tetragonal CuLu2O4 (I4/mmm) by r2SCAN+U → elastic shear modulus 63 GPa, Young modulus 168 GPa
half-Heusler ZrNiSn (F-43m), temperature: 300 by HSE06 hybrid DFT → κL along c at 300 K (HSE06, phonon BTE) 18.15 W/m-K [expt.: thermal conductivity = 17.2 W/(m K) (half-Heusler, 298 K, annealed one week)]
U8VMo2Tc (Imm2) by r2SCAN, intrinsic part, bands filled at 300 K → spin Hall conductivity (r2SCAN) -1415 ħ/e S/cm, unconventional spin Hall conductivity (r²SCAN, spin polarisation along the spin flow) 1282 ħ/e S/cm
γ-BiB3O6 by MPB, on r2SCAN with the gap of HSE06 → min. wavelength for anomalous dispersion (negative β2) in a waveguide 626 nm
hexagonal HfS2 (0001) (P63/mmc) by r2SCAN+D4 → γ_surf 0.11 J m-2
Rb3Na2Hg9 (Immm) by Eliashberg theory (on r2SCAN's linear response, with PBEsol's spin-orbit correction) → γ (r2SCAN, with SOC correction if any) 24.63 mJ/(mol K²), anisotropic Eliashberg Tc with the r2SCAN functional (incl. SOC correction, if any) 0.9 K, EPC constant λ 0.63, isotropic Eliashberg Tc 0.8 K, defect-free London length λL calculated with r2SCAN, including the spin-orbit correction if any 94 nm, clean-limit coherence length (r2SCAN, with any SOC correction) 462 nm
NaBa4Y2B8O18IBr2 (P42nm) by r2SCAN meta-GGA → total (electronic + ionic) dielectric constant 9.6
rhombohedral BiTmO3 (R-3) by r2SCAN meta-GGA (remark: 4f moments left out) → net spin moment 0.00 μB/atom
α-quartz SiO2 (P3221) by r2SCAN meta-GGA → elastic shear modulus 44 GPa, Young modulus 96 GPa [expt.: shear modulus = 45 GPa (quartz), Young's modulus = 95.6 GPa (single crystal, Hill average of measured single-crystal constants)]
rhombohedral Bi2YSe4 (R-3m) by r2SCAN+D4 → E_form -0.89 eV per atom
monoclinic Sn3TiHf4O16 (P2) by r2SCAN meta-GGA → theoretical band gap Eg 3.64 eV
rhombohedral VLiCl6 (10-11) (R-3) by r2SCAN+rVV10 (remark: may be polar) → γ_surf 0.29 J m-2